Crystal & Symmetry & Case & experiment & Functional & Volume [Å³ per atom] \\
\hline
orthorhombic AlGaSSe$_2$ & Imm2, No. 44 & - & - & PET-OMat-S (machine-learned potential) & 28.5 \\
tetragonal NiPd$_5$Si$_3$ & I$\bar{4}$m2, No. 119 & - & - & DFT (PBEsol) & 14.6 \\
V6Cr5Al & Immm & - & - & r2SCAN meta-GGA & 12.5 \\
tetragonal BeTe$_2$Zn & P$\bar{4}$m2, No. 115 & - & - & PET-OMat-S+D3(BJ) (machine-learned potential) & 24.9 \\
rhombohedral Li$_3$SSbSe$_3$ & R3m, No. 160 & - & - & DFT-LDA & 28.1 \\
triclinic AsBi$_2$In$_5$SnTe & P1, No. 1 & - & - & MACE-MPA-0 (machine-learned potential) & 36.5 \\
triclinic C$_6$H$_6$I$_2$N$_2$O & P$\bar{1}$, No. 2 & - & volume = 13.46 Å³/atom (293 K, diffraction) & rVV10 & 13.1 \\
Ti2Co3NiAl10 & Amm2 & +1.6% uniaxial strain along [010] & - & EAM (force field) & 15.5 \\
tetragonal Co$_2$Fe$_3$Mn$_3$Ni$_2$ & P4mm, No. 99 & -1.5% biaxial strain parallel to (001) & - & SevenNet-l3i5 (machine-learned potential) & 10.8 \\
monoclinic Bi$_2$O$_4$Sr & C2/m, No. 12 & - & - & rev-vdW-DF2 & 18.2 \\
triclinic C$_7$H$_7$BrN$_2$O & P$\bar{1}$, No. 2 & - & volume = 10.96 Å³/atom (295 K, diffraction) & rVV10 & 10.5 \\
2H-SeZn & - & uniaxially strained by -2.25% along [1$\bar{1}$00] & unstrained SeZn (P63mc): volume = 22.39 Å³/atom (diffraction) & HSE06 hybrid DFT & 23.0 \\
full-Heusler BiPd$_2$Y & - & - & - & r2SCAN meta-GGA & 20.5 \\
orthorhombic Al$_6$MoRu$_2$ & Fmmm, No. 69 & +1% biaxial strain parallel to (001) & - & r2SCAN meta-GGA & 14.4 \\
trigonal S$_5$Sn$_3$Te$_3$Zr & P3m1, No. 156 & at 1 GPa & - & r2SCAN+D3(BJ) & 25.4 \\
tetragonal Ga$_2$Ni & P4/mmm, No. 123 & - & - & r2SCAN meta-GGA & 14.9 \\